First-principles data

Within DFT (PBEsol), Ti5CuNi2 [I4/mmm, tetragonal] is found to have a mean density of states in a window of roughly ±0.4 eV centred on E_F of 1.491 states/eV per atom.
Mo4IrRhNi2 [P4/mmm, tetragonal] was studied in DFT (PBEsol), where its lowest zone-center optical phonon frequency (negative if imaginary) equals 120.5 cm-1.
ScZn3AlO6 [R3m, rhombohedral] (under 4.5 GPa) was studied in DFT (r2SCAN), where its relative volume change equals -2.411 %.
CaAg6Ge2 [P4/mmm] (+1% biaxial strain in the (001) plane) was studied in rev-vdW-DF2, where its calculated band gap equals 0.00 eV.
Within DFT (r2SCAN), MgCu2SiS2Se2 [C2] is found to have a V/N of 20.1 Å^3/atom.
VO2 [Fmm2, orthorhombic] was studied in SOGGA, where its mean density of states in a window of roughly ±0.2 eV centred on E_F equals 0.576 states/eV per atom, its average Fermi velocity equals 1.743 10⁵ m/s, its spin polarization around the Fermi energy equals -64.51 % and its largest on-site spin moment equals 0.515 μB.
Within hybrid DFT (HSE06), ordered Sc0.4In0.2Al0.4N [P-1, triclinic] is found to have a calculated band gap of 3.01 eV.
Within PET-OMAD-S (machine-learned potential), TaNb2MoAs4 [Pmm2] is found to have an enthalpy of formation of -0.59 eV per atom.
HfTe5 [Cmcm, orthorhombic] (under uniaxial strain of -4.5% in the [100] direction) was studied in rev-vdW-DF2, where its V/N equals 32.3 Å^3/atom. As measured, unstrained HfTe5 (Cmcm) has a volume of 32.95 Å³/atom (diffraction).
Within DFT (PBEsol), AgCo4 [I4/m, tetragonal] is found to have a magnetic moment of 1.31 μB per atom.
Within hybrid DFT (HSE06), Sr2ZrTaO6 [Fm-3m, cubic] is found to have a mean density of states in a window of roughly ±0.2 eV centred on E_F of 0.176 states/eV per atom.
InSb [P63/mmc, hexagonal] (at the lattice parameters of InAs) was studied in DFT (r2SCAN), where its average nearest-neighbour interatomic distance equals 2.858 Å and its avg. NN distance at the Sb site (6 neighbors) equals 2.858 Å.
Within DFT (r2SCAN), Ag3GeS4 [Pmn21] (-1% uniaxial strain along [001]) is found to have a distance from Ge to its farthest first-shell neighbor of 2.236 Å and a mean lateral strain ε_lat of 0.384 %.
ZrCrSb [Pnma, orthorhombic] (under uniaxial strain of +0.8% in the [010] direction) was studied in DFT (PBEsol), where its magnetic moment equals 0.00 μB per atom.
CaZr2Mo [P4/mmm, tetragonal] was studied in DFT (r2SCAN), where its V/N equals 25.4 Å^3/atom.
Within DFT (r2SCAN), Si3Ge2Sn [I-4m2, tetragonal] is found to have an enthalpy of formation of 0.07 eV per atom.
Within DFT (PBEsol), ordered Ge0.6Sn0.4Se0.2Te0.8 [Imm2, orthorhombic] (+3% (001) biaxial strain, out-of-plane dimension fixed) is found to have a strain energy of 17.06 meV/atom and a mean in-plane stress σ_∥ (positive = tensile) of 3.224 GPa.
Within hybrid DFT (HSE06), C12H12Br12 [P-1, triclinic] (remark: doubtful: it includes the strain energy of another functional's geometry) is found to have an enthalpy of formation of -0.04 eV per atom.
Within DFT (r2SCAN), Ca2PdAu3In2 [P3m1, trigonal] (+2% isotropic strain within the (0001) plane) is found to have a strain perpendicular to the (0001) plane of -1.727 %.
Within MGGAC, Pt4NiCd [P4/mmm] is found to have a mean density of states in a window of roughly ±0.2 eV centred on E_F of 0.540 states/eV per atom and a largest on-site spin moment of 1.073 μB.
Within hybrid DFT (HSE06), Hf2OCl5 [I4/mmm, tetragonal] (-1% isotropic strain within the (001) plane) is found to have a mean density of states in a window of roughly ±0.2 eV centred on E_F of 0.236 states/eV per atom.
Within r²SCAN+D3(BJ), tetragonal BiOBr [P4/nmm, tetragonal] (-4.5% isotropic strain within the (001) plane) is found to have a conduction-band effective mass of 0.38 m_0.
Within SevenNet-0 (machine-learned potential), TiAg2Al [Fm-3m, cubic] is found to have a V/N of 16.9 Å^3/atom.
Within DFT (r2SCAN), Fe3O4 [Cmcm] (at 10 GPa) (remark: not the ground state) is found to have a mean density of states in a window of roughly ±0.4 eV centred on E_F of 0.321 states/eV per atom, a spin polarization around the Fermi energy of -86.21 % and a largest on-site spin moment of 4.038 μB. When Fe3O4 (Fd-3m) at ambient pressure is measured, the ordered moment is 3.82 μB (single crystal, for Fe, 298 K, A (tetrahedral) site, 1.2% Ti, room temperature uncertain).